- Li2PbSi [P63/mmc, hexagonal], under 0.5 GPa: PBEsol (remark: doubtful) mean density of states in a window of roughly ±0.2 eV centred on EF 0.356 states/eV per atom
- ordered In0.75Ga0.25Se0.75S0.25, sheet, under an in-plane biaxial strain of -0.75%: PBEsol (remark: doubtful) mh* (harmonic average over directions) 0.306 m_0
- GaAl2PAs2 [Cm, monoclinic], ε_biax = -2.25% in the (001) plane, all other strains zero: HSE06 theoretical lowest direct band-gap energy E_dir 2.177 eV
- V2Sn3S8Se2 [P3m1]: PBEsol mean density of states in a window of roughly ±0.4 eV centred on EF 0.424 states/eV per atom, spin polarization around the Fermi energy 72.24 %, maximum local spin moment 1.204 μB
- AlPSe3 [R-3, rhombohedral]: rev-vdW-DF2 mean density of states in a window of roughly ±0.2 eV centred on EF 0.550 states/eV per atom
- Sc3GaSi [Pm-3m, cubic]: r2SCAN atomic volume 24.4 Å^3/atom
- BiScO3 [R3c, rhombohedral], -0.5% (0001) biaxial strain: LDA+SOC (remark: doubtful) mh* (harmonic average over directions) 1.677 m_0
- ordered W0.5Mo0.5N [P3m1, trigonal], +2.4% (0001) biaxial strain: LDA theoretical E_gap 0.00 eV
- ordered PbSe0.6Te0.4 [C2/m, monoclinic], ε_biax = -2.4% in the (0001) plane, all other strains zero: r2SCAN0 theoretical lowest direct band-gap energy E_dir 1.496 eV
- Na2Si2O5 [Ccc2, orthorhombic], +0.5% (001) biaxial strain: PBE atomic volume 14.3 Å^3/atom [experiment: unstrained Na2Si2O5 (P21/c): volume = 13.09 Å³/atom (diffraction)]
- cubic Na3SbSe4, -1% (001) biaxial strain: PBEsol atomic volume 25.1 Å^3/atom [experiment: unstrained Na3SbSe4 (I-43m): volume = 26.38 Å³/atom (diffraction)]
- PbSnSTe [R3m, rhombohedral], +2.4% (0001) biaxial strain: PBEsol lattice strain Δd/d0 of the (0001) planes -2.674 %
- polar orthorhombic ZrO2, -2.4% (100) biaxial strain: PBE cell parameter a 5.410 Å, lattice constant b 4.976 Å, c 5.005 Å, density ρ 6.074 g/cc, mean nearest-neighbor separation 2.057 Å, minimum distance from Zr to its nearest neighbors 2.024 Å [experiment: ZrO2 (Pca21): a = 5.26, b = 5.068, c = 5.077 Å (diffraction, on the paper's own axes); unstrained ZrO2 (baddeleyite, P21/c): density = 5.89 g/cm³]
- PtNi3 [C2/m, monoclinic], spin-restricted: AM05 (remark: doubtful) mean density of states in a window of roughly ±0.4 eV centred on EF 1.953 states/eV per atom
- WS2, sheet, +0.8% in-plane uniaxial strain perpendicular to the shortest lattice vector: PBE ΔE vs. the undeformed cell 0.753 meV per atom, in-plane uniaxial stress (+ tensile, − compressive) 1.084 N/m
- ordered BeZnS1.75Se0.25 [P3m1, trigonal]: PBE density ρ 3.525 g/cc, mean nearest-neighbor separation 2.201 Å, cell parameter a 3.666 Å, c 24.32 Å, average Be-site bond length (4 nearest neighbors) 2.189 Å